Calculated properties

chalcopyrite silver gallium sulfide (+2.4% uniaxial strain parallel to [110]) was studied in MACE-MPA-0 (machine-learned potential), where its cell volume per atom equals 22.4 Å³ per atom. When unstrained AgGaS2 (I-42d) is measured, the volume is 21.15 Å³/atom (diffraction). Within optB88-vdW, InAl2N3 (P-3m1) (+1.6% uniaxial strain along [11-20]) is found to have a cell volume per atom of 10.0 Å³ per atom. MnInAl2 (I4/mmm) was studied in HSE06, where its cell volume per atom equals 18.3 Å³ per atom. Within PBEsol, monoclinic HgZnO2 (No. 15) (under biaxial strain of -1.5% in the (001) plane) is found to have a cell volume per atom of 13.0 Å³ per atom.